Calculated properties

r2SCAN+D3(BJ) run on LuSbO4 in I4_1/a, no. 88, in the LaSbO4 lattice finished: calculated smallest direct gap = 2.482 eV
HSE06 run on magnesium zinc oxide (MgZnO2) in P-6m2, no. 187 finished: calculated smallest direct gap = 3.648 eV [measured: MgZnO2 (alloy, P63mc): band gap = 4.5 eV (film)]
r2SCAN+SOC run on Cd6S5Se in P-3m1, no. 164 finished: calculated smallest direct gap = 0.560 eV
HSE06 run on ScGaAl2N4 in Pm, -1% biaxial strain in the (100) plane finished: calculated smallest direct gap = 4.597 eV
DD-RSH-CAM run on Pb2SiS4 (lead thiosilicate) in Ama2, no. 40 finished: calculated smallest direct gap = 2.780 eV
WC run on Sc3AlN4 in Pm-3m, at 10 GPa finished: calculated smallest direct gap = 0.216 eV
r2SCAN-L run on orthorhombic tungsten(VI) oxide in Pbcn, no. 60, at 9 gigapascals finished: calculated smallest direct gap = 1.866 eV [measured: WO3 (P21/c) at ambient pressure: smallest direct gap = 3.5 eV (direct optical gap, photoelectrochemical)]
LDA run on Mg2Cd2Zn2Se5S in C2 finished: calculated smallest direct gap = 1.110 eV
B1WC run on MgZnSe2 in P3m1, -3% uniaxial strain along [0001] finished: calculated smallest direct gap = 2.513 eV
evGW0@PBEsol run on AuNCO in Cmcm, on the lattice of AgNCO finished: calculated smallest direct gap = 1.986 eV
DD-RSH-CAM run on Ba2BiSbO6 in R-3 finished: calculated smallest direct gap = 4.902 eV
HSE06 run on MgCN2 (magnesium cyanamide) in R-3m, no. 166, (11-20) in-plane biaxial strain of +1% finished: calculated smallest direct gap = 5.910 eV